| compound | space group | functional | remark | result | measured |
|---|---|---|---|---|---|
| K4HoAc3S8 | R-3m, #166 | r2SCAN+rVV10 | 4f levels left out | energy above the convex hull 23 meV atom⁻¹; mass per unit volume 4.46 g/cm3; heat of formation with spin-orbit effects included -2.160 eV atom⁻¹ | - |
| Mg3Au2Ga3 | Cmcm, #63 | r²SCAN | - | mean atoms-in-molecules (AIM) charge on Mg 1.59 e; mean atoms-in-molecules (AIM) charge on Au -1.82 e; mean atoms-in-molecules (AIM) charge on Ga -0.37 e | - |
| Ti2Ru | Cmcm | r²SCAN | - | heat of formation -0.6 eV atom⁻¹ | - |
| SrHgPaCl6 | P-31c, #163 | r2SCAN+rVV10 | - | saturation magnetization 0.036 T | - |
| YScSn2 | Pmc2_1, #26 | r²SCAN | - | ε2^inter(0.5 eV) 22; ε2^inter(0.75 eV) 35; ε2^inter(1 eV) 24; ε2^inter(1.25 eV) 13; ε2^inter(1.5 eV) 15; ε2^inter(2 eV) 18 | - |
| Sc6IrIn5 | Immm, #71 | r²SCAN | - | perceptual lightness L* 75; a* 1; CIE b* -1; C* (CIELAB color) 1 | - |
| TlNpSe2Cl | P2_1/m, #11 | r2SCAN+rVV10 | - | shortest Np–Cl distance 2.57 Å; shortest Np–Se distance 2.79 Å; shortest Tl–Cl distance 3.25 Å | - |
| ScHfN2 | R-3m, #166 | r²SCAN | - | perceptual lightness L* 89; a* -8; CIE b* 99; C* (CIELAB color) 99 | - |
| C2H4BrN3 | P2_1/c, #14 | r2SCAN+rVV10 | - | volume per atom 12 Å3/atom | volume 12.22 Å³/atom (291 K, diffraction) |
| C18H32CuN2O8P2 | P-1, #2 | r2SCAN+rVV10 | - | elastic shear modulus 9.9 GPa; Young modulus 25.8 GPa; Poisson's coefficient ν 0.30; mass per unit volume 1.61 g/cm3; modulus of hydrostatic compression 15.6 GPa; A^U 4.7 | - |
| SrNiRuB2 | I-4m2, #119 | r²SCAN | - | absorptive part ε2 of the interband dielectric function averaged from 800 to 2500 nm 28 | - |
| Ca6AsN2I3 | C2/m, #12 | r2SCAN+rVV10 shifted to the HSE06 gap | - | refractive index extrapolated to infinite wavelength 2.32; high-frequency dielectric constant ε∞ 5.38; refractive index n (λ = 589 nm) 2.48; static electronic birefringence 0.036; optical birefringence at 589 nm 0.030; Abbe number 9.6 | - |